At the DFT-HSE06 level, platinum ditelluride in P-3m1 shows a calculated VBM–CBM gap of 0.00 eV. In experiments on PtTe2 (1T monolayer, P-3m1), the band gap is 0.51 eV (monolayer, film, scanning tunneling spectroscopy).